optB88-vdW run on hexagonal MoN (molybdenum nitride) (space group P6₃/mmc, No. 194), -2.4% biaxial strain in (0001), no Poisson relaxation finished: N(E) within ~0.2 eV of EF = 0.358 states/eV per atom
DFT-PBE run on trigonal Cr₅FeSe₃Te₃ (space group P3m1, No. 156), -1% biaxial strain parallel to (0001) finished: net magnetic moment μ = 1.5 Bohr magnetons per atom
vdW-DF-cx run on cubic intermetallic MnCo (space group Pm3̄m, No. 221) finished: theoretical bandgap = 0.0 eV
MACE-MPA-0 (machine-learned potential) run on tetragonal TiO₂ (titanium oxide) (space group P4₂/mnm, No. 136), using the SnO₂ cell parameters finished: G_VRH = 63.96 GPa, Young's modulus (Voigt–Reuss–Hill average) = 153.5 GPa, second-order elastic constant C11 = 123.9 GPa, second-order elastic constant C12 = 25.19 GPa, second-order elastic constant C13 = 82.04 GPa, second-order elastic constant C33 = 240.8 GPa [observed: unstrained TiO2 (rutile, P42/mnm): shear modulus 108.1 GPa (isotropic polycrystalline average), Young's modulus 283 GPa (ceramic), C11 270 GPa (single crystal), C12 180.8 GPa (single crystal), C13 149 GPa (single crystal, 293 K), C33 479 GPa (single crystal)]
PET-OMat-S (machine-learned potential) run on trigonal SrSn₂Si₂ (strontium tin silicide) (space group P3̄m1, No. 164) finished: G_VRH = 21.37 GPa, Young's modulus (Voigt–Reuss–Hill average) = 54.83 GPa, second-order elastic constant C11 = 72.96 GPa, second-order elastic constant C12 = 47.64 GPa, second-order elastic constant C13 = 20.02 GPa, second-order elastic constant C33 = 65.04 GPa
DFT-PBEsol run on cubic ordered Ge₀.₅Si₀.₅O₂ (space group F4̄3m, No. 216), using the ZrSiO₄ cell parameters finished: theoretical bandgap = 1.4 eV
GFN1-xTB (tight binding) run on trigonal InGaAlAs₃ (indium gallium aluminum arsenide) (space group P3m1, No. 156) finished: G_VRH = 17.69 GPa, Young's modulus (Voigt–Reuss–Hill average) = 48.35 GPa, second-order elastic constant C11 = 92.30 GPa, second-order elastic constant C12 = 45.77 GPa, second-order elastic constant C13 = 42.63 GPa, second-order elastic constant C33 = 96.85 GPa
DFT-PBEsol run on monoclinic HfNb₂CN₂ (space group C2, No. 5) finished: theoretical bandgap = 0.0 eV
optB88-vdW run on rocksalt KCl finished: V/N = 31 A^3/atom [observed: volume 30.94 Å³/atom (diffraction)]
MACE-MPA-0 (machine-learned potential) run on monoclinic ordered Mg₀.₅Hg₀.₂₅Zn₀.₂₅S (space group Cm, No. 8) finished: ΔHf = -0.9 eV/atom
DFT-PBE run on cubic intermetallic Li₈Ca₃Co₄ (space group Fm3̄m, No. 225) finished: net magnetic moment μ = 0.3 Bohr magnetons per atom
DFT-PBE run on orthorhombic Bi₂Te₃ (bismuth telluride) (space group Pnma, No. 62) finished: ρ_calc = 7.056 g/cm³, nearest-neighbor distance averaged over all atoms = 3.002 Å, a-axis lattice constant = 14.00 Å, unit-cell parameter b = 4.400 Å, unit cell dimension c = 12.23 Å, first-shell ⟨d⟩ at the Te site = 3.189 Å [observed: Bi2Te3 (R-3m): density 7.8587 g/cm³ (293 K, maximum-melting composition, slightly Bi-rich)]
DFT (LDA) run on orthorhombic CuBiSCl₂ (space group Cmcm, No. 63), +2% [100] uniaxial strain finished: theoretical min. direct gap = 0.389 eV [observed: unstrained CuBiSCl2 (Cmcm): band gap 1.44 eV (polycrystal, optical transmission)]
PET-OMat-S (machine-learned potential) run on TaMoC2 (space group R-3m) finished: V/N = 11 A^3/atom
rev-vdW-DF2 run on Tl2SbCl (space group P-6m2) finished: V/N = 31 A^3/atom
DFT-PBEsol run on orthorhombic intermetallic TaCoCu (space group Cmcm, No. 63), +4.5% [001]/[010] shear strain finished: net magnetic moment μ = 0.2 Bohr magnetons per atom